{"compound": "triclinic Ag3 Cu1 Ge2 S6", "space_group": "P1, triclinic", "method": "r2SCAN meta-GGA", "volume [Å³ per atom]": 21}
{"compound": "tetragonal Ge1 Nb1 Sc1", "space_group": "I4/mmm, tetragonal", "method": "DFT (PBEsol)", "volume [Å³ per atom]": 18}
{"compound": "B2 YZn", "space_group": "Pm-3m", "experimental value": "volume = 22.56 Å³/atom (diffraction)", "method": "PET-OMAD-S (machine-learned potential)", "volume [Å³ per atom]": 22}
{"compound": "Cu6BiPS8", "space_group": "F-43m", "method": "r2SCAN meta-GGA", "volume [Å³ per atom]": 19}
{"compound": "hexagonal La1 Ni3 Si2", "space_group": "P6₃/mmc, hexagonal", "method": "DFT (PBEsol)", "volume [Å³ per atom]": 15}
{"compound": "trigonal F6 Li1 Pd1 Rb1", "space_group": "P312, trigonal", "method": "DFT (PBEsol)", "volume [Å³ per atom]": 16}
{"compound": "Ta2Pt4Ni3", "space_group": "C2/m", "method": "r2SCAN meta-GGA", "volume [Å³ per atom]": 14}
{"compound": "orthorhombic Fr2 Mg1 S1 Se1", "space_group": "Ima2, orthorhombic", "method": "DFT (PBEsol)", "volume [Å³ per atom]": 36}
{"compound": "CoPd", "space_group": "Pmma", "method": "DFT (PBEsol)", "volume [Å³ per atom]": 13}
{"compound": "monoclinic Nb4 Ni9 Ti2", "space_group": "Cm, monoclinic", "method": "DFT (PBEsol)", "volume [Å³ per atom]": 13}
{"compound": "tetragonal Ba1 Ca4 Zn1", "space_group": "P4/mmm, tetragonal", "method": "r2SCAN meta-GGA", "volume [Å³ per atom]": 40}
{"compound": "monoclinic Cs2 Pb2 S1 Te2", "space_group": "C2/m, monoclinic", "method": "r2SCAN meta-GGA", "volume [Å³ per atom]": 45}
{"compound": "Ba3IrO6", "space_group": "C2/m", "method": "r2SCAN meta-GGA", "volume [Å³ per atom]": 17}
{"compound": "trigonal Ag6 Ba2 In1", "space_group": "P-3m1, trigonal", "method": "r²SCAN-L", "volume [Å³ per atom]": 25}
{"compound": "NbCoP", "space_group": "P-62m", "method": "PET-OMat-S (machine-learned potential)", "volume [Å³ per atom]": 13}
{"compound": "Zn4SSe3", "space_group": "P3m1", "method": "HSE06 hybrid DFT", "volume [Å³ per atom]": 22}
{"compound": "SnGeS4", "space_group": "I-4", "method": "DFT (PBEsol)", "volume [Å³ per atom]": 25}
{"compound": "tetragonal iron disilicide", "space_group": "P4₂/mnm, tetragonal", "experimental value": "FeSi2 (P4/mmm): volume = 12.88 Å³/atom (diffraction)", "method": "SCAN", "volume [Å³ per atom]": 14}
{"compound": "hexagonal Al3 Hf2 Ti1", "space_group": "P6₃/mmc, hexagonal", "method": "r2SCAN meta-GGA", "volume [Å³ per atom]": 18}
{"compound": "Fe4SeS5", "space_group": "C2", "method": "r2SCAN meta-GGA", "volume [Å³ per atom]": 14}
{"compound": "Pd4As", "space_group": "P-421c", "method": "DFT (PBEsol)", "volume [Å³ per atom]": 15}
{"compound": "IrNi", "space_group": "R-3m", "method": "MACE-MPA-0 (machine-learned potential)", "volume [Å³ per atom]": 13}
{"compound": "CdSnAsP", "space_group": "I212121", "method": "r²SCAN+rVV10", "volume [Å³ per atom]": 27}
{"compound": "monoclinic S4 Sn2 Te2 Ti1", "space_group": "Cm, monoclinic", "method": "HSE06+D3(BJ)", "volume [Å³ per atom]": 24}